Calculated properties

At the PET-MAD-S 1.6 (machine-learned potential) level, Ga6N5P [P3m1] shows an E_form of -0.51 eV per atom.

According to SevenNet-l3i5 (machine-learned potential), Cd3CTe [No. 47] has an E_form of 0.46 eV per atom.

According to WC, tetragonal strontium titanate [No. 140] (remark: doubtful: it includes the strain energy of another functional's geometry) has an E_form of -3.26 eV per atom. Experiment gives SrTiO3 (Pm-3m) a formation enthalpy of -1671 kJ/mol, or -3.463 eV/atom (298 K, Kubaschewski's thermochemical tables).

According to PET-OMAD-S (machine-learned potential), SrTi2SnS6 [P4/mmm] has an E_form of -1.16 eV per atom.

At the DFT-PBE level, Cd2AsCl [No. 156] shows an E_form of -0.40 eV per atom.

At the PET-OMat-S (machine-learned potential) level, In3PSb2 [No. 156] shows an E_form of -0.11 eV per atom.

According to SevenNet-l3i5 (machine-learned potential), NiCo3Si8 [No. 65] has an E_form of -0.48 eV per atom.

According to DFT (r2SCAN), RhMnSb6 [No. 12] (remark: doubtful: it includes the strain energy of another functional's geometry) has an E_form of -0.21 eV per atom.